At the LAK level, trigonal Sc₂InN₃ (P-3m1, no. 164) shows an average volume per atom of 12 A^3/atom.
According to PBEsol, trigonal Ga₃N₂As (P3m1, no. 156) has an average volume per atom of 15 A^3/atom.
According to PBE, SrCaNb2O6 (P4/mmm) has an average volume per atom of 13 A^3/atom.
According to PBE, tetragonal Dy₂Ni₂In (P4/mbm, no. 127) has an average volume per atom of 20 A^3/atom.
At the PBE+D3 level, trigonal Sn₂SSe₃ (P-3m1, no. 164) shows an average volume per atom of 26 A^3/atom.
At the rev-vdW-DF2 level, tetragonal CuSnO₂ (P4mm, no. 99) shows an average volume per atom of 16 A^3/atom.
At the SevenNet-0 (machine-learned potential) level, monoclinic SrYbMg₄Bi₄ (C2/m, no. 12) shows an average volume per atom of 32 A^3/atom.
According to rev-vdW-DF2, SnGe3Se4 (Cm) has an average volume per atom of 25 A^3/atom.
According to r2SCAN, WGeSi (Cm) (-4.5% uniaxial strain along [010]) has an average volume per atom of 14 A^3/atom.
At the PET-MAD-S 1.6+D3(BJ) (machine-learned potential) level, orthorhombic ZrGeTe₄ (Cmc2₁, no. 36) (uniaxial [001] strain of -1.2%) shows an average volume per atom of 29 A^3/atom. In experiments on unstrained ZrGeTe4 (Cmc21), the volume is 29.04 Å³/atom (150 K, diffraction).
According to MACE-MPA-0 (machine-learned potential), Sr3NbRu2O9 (Cmmm) (-1% biaxial strain in the (001) plane) has an average volume per atom of 13 A^3/atom.
According to revTPSS, monoclinic Pt₂NiCd (C2/m, no. 12) (+1% biaxial strain parallel to (010)) has an average volume per atom of 15 A^3/atom.